DFT results

Within r2SCAN, Sn substituting for Ti in Zr5TiN6 [P-3m1] (1 in 4) is found to have an energy of substitution of 6.5 eV.

A (010)-oriented surface of Rb2AgNbS4 [#70] (10.1 Å thick film) was studied in rev-vdW-DF2 (remark: doubtful: it includes the strain energy of another functional's geometry), where its specific surface energy equals 0.3 J m-2.

Within r2SCAN, YAlSi [I41md] is found to have an average DOS within approximately ±0.4 eV of the Fermi level of 0.197 states/eV per atom.

Sb substituting for Ag in Zr2AgSe4 [I41/amd] (1 in 4) was studied in vdW-DF-C09 (remark: doubtful: it includes the strain energy of another functional's geometry), where its energy of substitution equals 2.0 eV.

Within HSE06, Ba3Mg2Cu2Sb4 [#164] is found to have a calculated largest gap near EF of 0.741 eV and a calculated highest occupied to lowest unoccupied eigenvalue gap of 0.741 eV.

Within PET-MAD-S 1.6 (machine-learned potential), Cs3NaS2 [#115] is found to have an atomic volume of 41 Å^3/atom.

Mn2CoB2 [#65] was studied in HSE06, where its average DOS within approximately ±0.4 eV of the Fermi level equals 0.236 states/eV per atom, its spin polarisation near the Fermi level equals 34.56 % and its maximum atom-resolved spin moment equals 2.977 μB.

Within r2SCAN, a neutral Si-site vacancy (site 6 of 6) in SnSi3C [#160] (40-atom simulation cell) is found to have an average DOS within approximately ±0.4 eV of the Fermi level of 0.135 states/eV per atom.

The (100) surface of Co2Pt2Ni5 [C2/m] (10.2 Å film) was studied in r2SCAN+rVV10 (remark: doubtful: it includes the strain energy of another functional's geometry), where its specific surface energy equals 2.9 J m-2.

Sn at the Nb position in Mg2ScNbO6 [#146] (1 in every 4 substituted) was studied in r2SCAN, where its unit-cell edge length a equals 5.212 angstrom, its c equals 14.08 angstrom, its average bond length at the dopant site (6 nearest neighbors) equals 2.071 angstrom and its ΔV_atom/V_atom equals 0.626 %.

AgMnBr3 [#12] was studied in r2SCAN, where its atomic volume equals 27 Å^3/atom.

Within HSE06, Sr2Si3 [#63] is found to have an average DOS within approximately ±0.4 eV of the Fermi level of 0.373 states/eV per atom.

Within HSE06, the (100) surface of MgHg2Zn2Se5 [I-4m2] (8.3 Å film) is found to have a specific surface energy of 0.3 J m-2.

Within r2SCAN, a neutral F-site vacancy (site 2 of 3) in BaSn2F5I [#51] (36-atom simulation cell) is found to have a maximum host-atom displacement Δr_max of 0.254 angstrom.

A (0001)-oriented surface of Ti3W4 [#166] (12.7 Å thick film) was studied in HSE06, where its average DOS within approximately ±0.2 eV of the Fermi level equals 0.457 states/eV per atom.

A neutral monovacancy (site 2 of 2) in Ru [#166] (36-atom simulation cell) was studied in PBEsol, where its average DOS within approximately ±0.4 eV of the Fermi level equals 0.914 states/eV per atom.

Within LDA, SnGe6Si [#8] is found to have an average DOS within approximately ±0.4 eV of the Fermi level of 0.065 states/eV per atom.

Ti3RhCo5Ir3 [#10] was studied in r2SCAN, where its ρ equals 12.31 g cm⁻³, its b-axis lattice constant equals 3.644 angstrom, its lattice angle β of the conventional cell equals 108.4 degrees and its mean interatomic distance between iridium and its 12 nearest neighbouring atoms equals 2.610 angstrom.

Pt4NiAl2Co3 [#38] was studied in r2SCAN, where its mean interatomic distance between cobalt and its 14 nearest neighbouring atoms equals 2.795 angstrom.

A neutral Ga-site vacancy in MoCoGa [#107] (27-atom simulation cell) was studied in r2SCAN, where its average DOS within approximately ±0.4 eV of the Fermi level equals 0.658 states/eV per atom, its spin polarisation near the Fermi level equals -8.09 % and its maximum atom-resolved spin moment equals 1.146 μB.

TmMn2Ge2 [#139] was studied in PBEsol, where its average DOS within approximately ±0.2 eV of the Fermi level equals 2.440 states/eV per atom, its spin polarisation near the Fermi level equals -80.67 % and its maximum atom-resolved spin moment equals 2.030 μB. When TmMn2Ge2 (I4/mmm) is measured, the ordered moment is 6.63 μB (polycrystal, for Tm, 2 K, neutron powder diffraction).

La5AsP3Sb [#8] was studied in MACE-MPA-0 (machine-learned potential), where its bulk modulus K equals 62 GPa.

LiAg3ZrSe4 [#215] was studied in HSE06, where its calculated electronic band gap equals 2.2 eV.

Within HSE06, a (11-20)-oriented surface of Mo4InGeC2 [#187] (7.8 Å thick film) (remark: doubtful: it includes the strain energy of another functional's geometry) is found to have a specific surface energy of 2.2 J m-2.